Calculated properties

When a two-dimensional structure of Sb2SeTe2 (in-plane ε_xx = ε_yy = +0.5%) is calculated with PBE, the total energy per atom referenced to zero strain is 0.338 meV per atom and the average in-plane stress (tensile positive) is 0.384 N/m.
Experiment gives Cs2PtI6 (Fm-3m) an optical gap of 1.3 eV (powder, UV-vis-NIR with integrating sphere). When cesium hexaiodoplatinate(IV) in Fm-3m, #225 is calculated with HSE06@PBE, the calculated band gap is 1.27 eV.
We ran PBE on CdHgZn2S4 in P3m1 (at 8 GPa) and found that its atomic volume is 20.9 A^3/atom.
We ran LDA on GaAl4As5 in Imm2 and found that its longitudinal wave velocity of the polycrystalline aggregate is 5.653 km/s, its polycrystalline shear wave velocity is 3.191 km/s and its elastic Debye temperature θ_D is 374.8 K.
When α-KHF2 in I4/mcm (+1.5% uniaxial strain along [100]) is calculated with MACE-MPA-0 (machine-learned potential), the total energy per atom referenced to zero strain is 0.421 meV per atom and the longitudinal stress in uniaxial tension (+) or compression (−) is 0.620 GPa.
When GaAlPAs in Pmm2, #25 is calculated with PBEsol, the largest P–ligand distance in the first coordination shell is 2.381 Å.
We ran PET-OMat-S (machine-learned potential) on PbFe2SnO6 in R3 (-1.6% uniaxial strain along [0001]) and found that its atomic volume is 12.4 A^3/atom.
When Ba2AuSbS4 in Pmmm (at 1 GPa) is calculated with PBE (remark: doubtful: it relaxed to a cell whose proportions differ from the given one's by over 8%), the density of states within about 0.2 eV of the Fermi energy is 0.121 states/eV per atom.
When a two-dimensional structure of VTeSe (in the unit cell of NbTeSe) is calculated with PBE, the lowest optical-branch frequency at the BZ center (negative for an imaginary mode) is 95.21 1/cm.
When unstrained ZrN (Fm-3m) is measured, the shear modulus is 160 GPa. When unstrained ZrN (fcc, Fm-3m) is measured, the Young's modulus is 510 GPa. When ZrN in P63/mmc (on the lattice of TaN) is calculated with r2SCAN, the density of states within about 0.2 eV of the Fermi energy is 0.437 states/eV per atom, the mean Fermi velocity ⟨v_F⟩ is 5.601 10⁵ m/s, the polycrystalline shear modulus in the Voigt-Reuss-Hill approximation is 163.9 GPa, the E_Hill is 433.7 GPa, the c11 is 628.5 GPa and the c12 is 294.1 GPa.
We ran PBE on NbMoS3Se in P3m1, #156 (under uniaxial strain of -1% in the [1-100] direction) and found that its calculated band gap is 0.00 eV.
We ran r2SCAN+D3(BJ) on In8Te3Se3S2 in Pm and found that its unit cell dimension a is 7.081 Å, its b is 4.104 Å, its lattice parameter c is 17.16 Å, its crystallographic density D_x is 5.337 g cm⁻³, its average nearest-neighbour interatomic distance is 2.664 Å and its cell angle beta (conventional cell) is 90.68 deg.
Experimentally, unstrained CsTe2O6 (R-3m) has a band gap of 1.36 eV (powder, diffuse reflectance). We ran r2SCAN+D3(BJ) on CsTe2O6 in R-3m (+2% biaxial strain in the (11-20) plane) and found that its calculated band gap is 0.65 eV.
We ran GFN1-xTB (tight binding) on HfSi4C5 in Cm, #8 and found that its atomic volume is 12.2 A^3/atom.
We ran vdW-DF2 on SiO2 in Pna21 (+3% biaxial strain in the (001) plane) and found that its reciprocal of the direction-averaged inverse hole effective mass is 2.598 m0, its total energy per atom referenced to zero strain is 5.622 meV per atom and its average in-plane normal stress (+ tensile, − compressive) is 2.039 GPa.
We ran PBE on TaVN2 in Pmm2, #25 and found that its crystallographic density D_x is 10.95 g cm⁻³, its average nearest-neighbour interatomic distance is 2.146 Å, its unit cell dimension a is 2.789 Å, its b is 2.870 Å, its lattice parameter c is 4.924 Å and its avg. NN distance at the Ta site (6 neighbors) is 2.179 Å.
When CuZnCr4O8 in I-4m2, #119 is calculated with LDA, the calculated band gap is 0.00 eV.
We ran PBEsol0 on LaLuAl2O6 in I-42m, #121 (+1% isotropic strain within the (001) plane) and found that its calculated band gap is 6.12 eV.
When Ir3NiGe2Si2 in Pm, #6 is calculated with r2SCAN (remark: doubtful: it includes the strain energy of another functional's geometry), the ΔE_f is -0.52 eV atom⁻¹.
When CdZnCrO4 in P4322 is calculated with PBE+U, the largest single-site spin moment (m_max) is 2.200 Bohr magnetons.
We ran PBEsol on ZrTa3Si4 in Pmm2, #25 and found that its unit cell dimension a is 3.389 Å, its b is 7.898 Å, its lattice parameter c is 4.822 Å, its crystallographic density D_x is 9.602 g cm⁻³ and its average nearest-neighbour interatomic distance is 2.643 Å.
We ran SCAN on Y2ScBN4 in Pmm2, #25 (remark: doubtful: it includes the strain energy of another functional's geometry) and found that its ΔE_f is -1.08 eV atom⁻¹.
We ran SevenNet-l3i5 (machine-learned potential) on YLaAl2O6 in P-3m1 and found that its atomic volume is 12.9 A^3/atom.
When Be12Pt in I4/mmm, #139 (under uniaxial strain of +2.25% in the [001] direction) is calculated with LDA, the density of states within about 0.4 eV of the Fermi energy is 0.137 states/eV per atom, the total energy per atom referenced to zero strain is 4.318 meV per atom and the longitudinal stress in uniaxial tension (+) or compression (−) is 7.259 GPa.